Sc3Si2 (P4/mbm, #127) / DFT-r2SCAN / modulus of rigidity: 68 GPa / elastic modulus: 165 GPa
(0001) BiAsSe3 surface (R3m, #160) / r²SCAN+rVV10 / surface energy γ: 0.16 J m-2
Zr2Ge (I4/mcm, #140) / r²SCAN+rVV10 / modulus of rigidity: 93 GPa / elastic modulus: 224 GPa
(001) Bi2O2Se surface (I4/mmm, #139) / r²SCAN+rVV10 (remark: about 1.1 eV less on a face of like energy) / depth of the conduction band minimum below the vacuum level in semilocal DFT: 4.66 eV / ionisation energy I at the semilocal level: 5.51 eV [experimental value: Bi2O2Se (I4/mmm): ionisation energy 5.1 eV (n-type, valence band level)]
Sb3AsTe6 (P21/m), (10-2) surface / r²SCAN+D4 / surface energy γ: 0.15 J m-2
BaSrLa8Si6O26 (P3) / DFT-r2SCAN / enthalpy of formation: -3.55 eV atom⁻¹
NbTeSe (P21/m, #11) / r²SCAN+rVV10 / volume: 24.9 Å^3/atom
(110) Ag5TlIn7 surface (Imm2, #44) / DFT-r2SCAN / surface energy γ: 0.55 J m-2
η-carbide-type Ti4Ni2O / DFT-r2SCAN / volume: 12.8 Å^3/atom [experimental value: volume 12.98 Å³/atom (diffraction)]
Fe2ReAl (P4/mmm), (101) surface / DFT-r2SCAN / work function φ: 4.36 eV
Gd2Os (Pnma, #62) / DFT-r2SCAN (remark: the magnetic order is undecided) / total magnetic moment per atom: 4.86 μ_B/atom
BaGa2Se4 (Cccm, #66) / DFT-r2SCAN / optical dielectric constant calculated with r2SCAN: 5.50